First-principles data

* monoclinic Al1 Ni1 in C2/m, #12: SevenNet-0 (machine-learned potential) atomic volume 13 Å^3/atom [expt.: Al1 Ni1 (Pm-3m): volume 11.96 Å³/atom (diffraction)]
* Ca2CdC3N6 in C2/m: rev-vdW-DF2 atomic volume 14 Å^3/atom
* tetragonal Cr2 Mo1 O12 Sr4 W1 in I4/mmm, #139: PET-OMat-S (machine-learned potential) (remark: not the ground state) atomic volume 13 Å^3/atom
* cubic As1 In4 P3 in P-43m, #215: PBE+D3(BJ) atomic volume 27 Å^3/atom